DFT results

r²SCAN predicts that neutral Cᵢ in Fe₁₃Si₃ [#221] (Fe-rich environment, 32 atoms per supercell) (remark: doubtful: it includes the strain energy of another functional's geometry) has a formation energy E_f of 2.09 eV. DD-RSH-CAM predicts that CdHg₂S₃ [#5] has a calculated largest energy gap near the Fermi level of 2.430 eV and a calculated energy gap between occupied and unoccupied states of 2.430 eV. r²SCAN gives Ag₆As₅Ba₂ [#139] a calculated bandgap energy of 0.00 eV. EV93 predicts that a film, in (100) orientation, of PScSr (thickness ≈ 10 Å, indices referred to the ordered cell) has a work function of 2.93 eV. LDA+SOC gives CsCl-type neptunium monoarsenide a D(E) averaged from about 0.4 eV below to about 0.4 eV above E_F of 2.467 states/eV per atom, a largest local spin magnetic moment μ_spin of 3.213 μ_B and a magnitude of the largest atomic orbital magnetic moment of 2.613 μ_B. Measurements on NpAs (Fm-3m) find an ordered moment of 2.5 μB (for Np). vdW-DF2 gives AgO₃Se [#11] a calculated bandgap energy of 0.00 eV. r²SCAN predicts that the (010) surface of LiSnBr3 [P21/m] (6.5 Å film) has a conduction band minimum below the vacuum level of 3.63 eV. MACE-MPA-0 (machine-learned potential) predicts that the (1 1 0) facet of Sn₂SrTe₃ [#26] (film thickness 8.0 Å) has an E_surf of 0.24 J/m².